First-principles data

formula & symmetry & case & method & remark & result & measured \\
\hline
CsCl-type RhIn & - & -3% biaxial strain in the (001) plane & DFT (PBEsol) & without LO-TO splitting & maximum zone-center phonon frequency (no LO-TO splitting) 190 cm⁻¹ & - \\
RbNa$_{2}$YCl$_{6}$ & R3 & - & SOGGA11-X & - & theoretical minimum direct band gap 8.418 eV & - \\
Hf$_{3}$TaN$_{4}$ & Pmm2 & - & DFT (PBEsol) & - & room-temperature resistivity 18.3 μΩ cm & - \\
Zn$_{2}$Sn$_{2}$As$_{3}$Sb & C2 & -1.6% biaxial strain in the (001) plane & HISS & - & cell volume per atom 25.9 Å3/atom & - \\
SrZn$_{2}$P$_{2}$ & P$\bar{3}$m1 & at 3 GPa & PET-MAD-S 1.6 (machine-learned potential) & - & cell volume per atom 19.6 Å3/atom & - \\
WMoSi$_{2}$ & P4mm & - & PET-OMAD-S (machine-learned potential) & - & enthalpy of formation -0.37 eV per atom & - \\
Ba$_{3}$As$_{2}$P$_{4}$N$_{8}$O$_{6}$ & P$\bar{1}$ & - & r2SCANh & - & theoretical minimum direct band gap 5.223 eV & - \\
AgPdAu$_{6}$ & I4/mmm & - & HSEsol & - & theoretical band-gap energy 0.00 eV & - \\
Zr$_{3}$S$_{2}$Se$_{4}$ & R3 & +1% uniaxial strain along [0001] & rVV10 & - & cell volume per atom 25.3 Å3/atom & - \\
BaCaMg$_{2}$ & C2/m & - & HISS+SOC & - & theoretical band-gap energy 0.00 eV & - \\
Pb3Si5 & Pmm2 & - & BEEF-vdW & - & cell volume per atom 27.9 Å3/atom & - \\
LiInSe2 & P-4m2 & - & PBEsol on HSE06 bands+SOC & - & 300 K electron mobility averaged over x, y and z 320.5 cm²/(V s); ab-plane electron mobility μ$_{e}$ at T = 300 K 314.0 cm²/(V s); c-axis electron mobility at 300 K 333.5 cm²/(V s); orientation-averaged mobility of holes at 300 K 33.04 cm²/(V s); hole mobility perpendicular to the c axis at 300 K 34.98 cm²/(V s); hole mobility parallel to c at T = 300 K 29.17 cm²/(V s) & LiInSe2 (orthorhombic, Pna21): electron mobility = 137 cm²/(V s) \\
Zr$_{3}$TiBi$_{2}$As$_{2}$ & P3m1 & - & PET-OMat-S (machine-learned potential) & - & enthalpy of formation -0.72 eV per atom & - \\
Sr2AuIn3 & Cm & - & PET-OMat-S (machine-learned potential) & - & bulk modulus B 39 GPa & - \\
ZnPbP$_{2}$ & I$\bar{4}$2d & - & r2SCAN meta-GGA & - & cell volume per atom 23.9 Å3/atom & - \\
DyRuSi3 & I4mm & - & HSE06 hybrid DFT & doubtful & electronic density of states near the Fermi level (within about 0.2 eV) 0.301 states/eV per atom & - \\
Ti$_{2}$TaSi$_{2}$ & P4/mbm & - & SevenNet-0 (machine-learned potential) & without LO-TO splitting & maximum zone-center phonon frequency (no LO-TO splitting) 413 cm⁻¹ & - \\
α-quartz germanium dioxide & - & -1.6% uniaxial strain along [1-100] & r2SCAN meta-GGA & - & a-axis lattice constant 4.935 angstrom; unit-cell parameter c 5.688 angstrom; ρ 4.300 g/cm^3; mean nearest-neighbour (NN) spacing 1.742 angstrom; shortest O–neighbor distance in the first coordination shell 1.741 angstrom; longest O–neighbour distance in the first coordination sphere 1.749 angstrom & unstrained GeO2 (alpha-quartz type, P3221): a = 4.987, c = 5.652 Å (300 K, diffraction); unstrained GeO2 (hexagonal, α-quartz type, P3121): density = 4.228 g/cm³ \\
YAuSi & P6$_{3}$mc & - & HSEsol & - & electronic density of states near the Fermi level (within about 0.2 eV) 0.407 states/eV per atom & - \\
Ru2PdPtO8 & Immm & - & r2SCAN+SOC & doubtful: the cell and its end members may not have kept one structure & excess enthalpy over a mechanical mixture of Cmmm RuPdO$_{4}$ and Cmmm RuPtO$_{4}$ 6.062 meV/atom & - \\
scandium aluminate (ScAlO$_{3}$) & R3c & - & PET-OMat-S (machine-learned potential) & - & G$_{VRH}$ 97.49 GPa; E$_{VRH}$ 247.4 GPa; C$_{11}$ 359.5 GPa; C$_{12}$ 163.7 GPa; C$_{13}$ 91.52 GPa; C$_{33}$ 245.6 GPa & ScAlO3 (perovskite, Pnma): shear modulus = 140 GPa (isotropic aggregate value) \\
TiIrZnAl & F-43m & -3% uniaxial strain along [111], other dimensions held & r2SCAN meta-GGA & - & mean nearest-neighbour (NN) spacing 2.560 angstrom; shortest Al–neighbor distance in the first coordination shell 2.554 angstrom; longest Al–neighbour distance in the first coordination sphere 2.647 angstrom & - \\
BaPdInGa & R3m & - & r2SCAN meta-GGA & - & enthalpy of formation -0.61 eV per atom & - \\
CuPd$_{2}$ & I4/mmm & on the lattice of PtPd2 & BEEF-vdW & - & electronic density of states near the Fermi level (within about 0.2 eV) 1.181 states/eV per atom; mean Fermi velocity ⟨v$_{F}$⟩ 3.031 10⁵ m/s & - \\